First-principles data

Q: What does DFT-HSE06 give for InGa2NAs2 (P3m1)?
A: The theoretical band gap is 0.00 eV.

Q: What does DFT (LDA) give for SrMn₂As₂ (No. 164) (spins alternating (11-20) planes)?
A: The largest single-site spin moment (m_max) is 2.174 μ_B and the energy difference ΔE with respect to the ferromagnetically initialised state is 16.60 meV per Mn atom.
Experimentally, SrMn2As2 (trigonal CaAl2Si2-type, P-3m1) has an ordered moment of 3.6 μB (for Mn, neutron diffraction).

Task: estimate the DFT-PBEsol result for a nanosheet of AlNbAs₂Br₂ (+1.6% biaxial strain in its plane).
Answer: energy difference ΔE with respect to the unstrained lattice 2.226 meV atom⁻¹ and average in-plane stress (tensile positive) 0.672 N/m

Task: estimate the HSE06@PBE result for KLaBiTaO₆ (No. 99).
Answer: theoretical Eg (direct) 3.000 eV

Task: estimate the LDA (VWN) result for a nanosheet of MoSTe (+2% uniaxial strain along a shortest lattice vector).
Answer: hole conductivity effective mass (directional harmonic mean) 3.658 m_0

Q: What does vdW-DF2 give for Ca₂Ag₃Ga₃ (No. 6)?
A: The density of states N(E) averaged over approximately EF ± 0.2 eV is 0.487 states/eV per atom.

Task: estimate the DFT-PBEsol result for EuAl₄ (No. 139).
Answer: magnetic moment 1.39 μB/atom
Measurements on it find a saturation moment per atom of 1.36 μB (tetragonal BaAl4-type, single crystal, in a saturating field, 2 K, magnetisation versus field).

Q: What does Stillinger-Weber (force field) give for wurtzite CdS (-1.2% biaxial strain in the (0001) plane)?
A: The mean atomic volume is 24.4 Å3/atom.
Experiment gives unstrained CdS (P63mc) a volume of 25.12 Å³/atom (diffraction).

Q: What does rev-vdW-DF2 give for Al₂NP (No. 156)?
A: The mean atomic volume is 14.0 Å3/atom.

Task: estimate the DFT-PBEsol result for InBPAs (No. 115).
Answer: theoretical band gap 0.00 eV

Task: estimate the DFT-PBE result for ScY₂AlO₆ (No. 187).
Answer: hole conductivity effective mass (directional harmonic mean) 1.509 m_0

Task: estimate the DFT-PBEsol result for Co₆Pd (No. 12) (+2.4% biaxial strain in the (001) plane) (remark: doubtful).
Answer: energy difference ΔE with respect to the unstrained lattice 12.14 meV atom⁻¹

Q: What does DFT-PBEsol give for FeCo₂Pt (No. 12) (on the lattice of FeCo2Ni)?
A: The average distance from each atom to its closest neighbor is 2.395 Å and the avg. NN distance at the Pt site (14 neighbors) is 2.564 Å.

Task: estimate the LDA+U result for ScBi₂FeO₆ (No. 146) (+0.75% biaxial strain in the (0001) plane) (remark: not the ground state).
Answer: largest single-site spin moment (m_max) 4.202 μ_B

Task: estimate the LAK result for NbVO5 (Cm) (+3% biaxial strain in the (001) plane).
Answer: hole conductivity effective mass (directional harmonic mean) 2.221 m_0

Task: estimate the DFT-PBEsol result for LiAg₂BN₂ (No. 139).
Answer: lattice parameter a 3.939 Å, lattice constant c 10.54 Å, D_calc 5.311 g/cm3 and average distance from each atom to its closest neighbor 1.921 Å

Q: What does PET-MAD-S 1.6 (machine-learned potential) give for Cs₄BaBr₆ (No. 167) (+2.4% uniaxial strain along [11-20])?
A: The energy difference ΔE with respect to the unstrained lattice is 0.761 meV atom⁻¹ and the tension-positive uniaxial stress is 0.242 GPa.

Task: estimate the DFT-PBEsol result for ordered CuIn₀.₅Ga₀.₅Se₂ (No. 82) (+1.5% uniaxial strain along [001]).
Answer: energy difference ΔE with respect to the unstrained lattice 0.662 meV atom⁻¹ and tension-positive uniaxial stress 0.668 GPa

Task: estimate the DFT-PBEsol result for Hf3Nb3C4 (P3m1) (at 8 GPa).
Answer: mean atomic volume 13.3 Å3/atom

Q: What does DFT-PBEsol give for NiSe2 (Pa-3) (+3% biaxial strain in the (111) plane)?
A: The density of states N(E) averaged over approximately EF ± 0.4 eV is 0.631 states/eV per atom, the energy difference ΔE with respect to the unstrained lattice is 16.02 meV atom⁻¹ and the average in-plane normal stress (+ tensile, − compressive) is 4.817 GPa.

Task: estimate the DFT-PBEsol result for cubic perovskite CsPbBr₃ (remark: without LO-TO splitting).
Answer: maximum zone-center phonon frequency (no LO-TO splitting) 92 cm-1

Q: What does SevenNet-l3i5 (machine-learned potential) give for YSc2GaN4 (R-3m) (R-3m order with 40% unlike pairs)?
A: The mean atomic volume is 12.0 Å3/atom.

Q: What does DFT-r2SCAN give for Mg₂ZrSnS₆ (No. 146) (remark: doubtful: it includes the strain energy of another functional's geometry)?
A: The E_form is -1.31 eV atom⁻¹.

Q: What does RPBE give for ScPb₂SbO₆ (No. 44)?
A: The theoretical Eg (direct) is 3.018 eV.